DFT results

Ba$_{2}$VSi$_{2}$O$_{8}$ in P4bm, No. 100
functional: r2SCAN+U
largest d$_{33}$ over all crystal orientations: 10.4 pC/N
maximum longitudinal piezoelectric stress coefficient: 0.82 C/m²
highest e$_{31}$,f of a substrate-clamped film: 0.54 C/m²
hydrostatic piezoelectric strain constant: 6.1 pC/N
lowest eigenvalue of the piezoelectric strain tensor d$_{3jk}$ (field along polar axis 3): -0.8 pC/N
highest piezoelectric charge constant in shear: 22.5 pC/N

HfNb$_{2}$C$_{3}$ in P$\bar{3}$m1, No. 164, (10$\bar{1}$2)-oriented surface
functional: DFT-r2SCAN
E$_{surf}$: 1.66 J/m^2

Ca3Al2O6 in I4/mmm
functional: DFT-r2SCAN
cell volume per atom: 11.4 Å³/atom
experiment: Ca3Al2O6 (Pm-3m): volume = 13.43 Å³/atom (diffraction)

MgZnS$_{2}$ in Pna2$_{1}$, No. 33
functional: r2SCAN+rVV10
maximum electromechanical coupling coefficient k_t²: 2.4 %
largest d$_{33}$ over all crystal orientations: 6.5 pC/N
maximum longitudinal piezoelectric stress coefficient: 0.44 C/m²
highest e$_{31}$,f of a substrate-clamped film: 0.42 C/m²
maximum piezoelectric voltage constant g$_{33}$: 90.7 mV m/N
maximum energy harvesting figure of merit e$_{31}$,f²/ε: 2.6 GPa

Sr$_{9}$Pb$_{3}$N$_{2}$ in P$\bar{3}$m1, No. 164
functional: r2SCAN, with independent particles
film k at 193 nm: 1.17
film n at 193 nm: 0.93
thickness needed to block 193 nm light to OD 3: 96 nm

HfNiAu in I4mm, No. 107
functional: DFT-r2SCAN
ρ: 14.88 g/cm3
energy above the convex hull of competing phases: 16 meV per atom
cohesive energy: 5.36 eV atom⁻¹
electronic DOS g(E$_{F}$): 0.34 per eV per atom

Ag$_{2}$HgGeS$_{4}$ in Pc, No. 7
functional: r2SCAN+rVV10
cell volume per atom: 22.8 Å³/atom

MgIn$_{2}$F$_{8}$ in C2/m, No. 12
functional: r2SCAN+rVV10
magnetic moment per atom: 0.00 Bohr magnetons per atom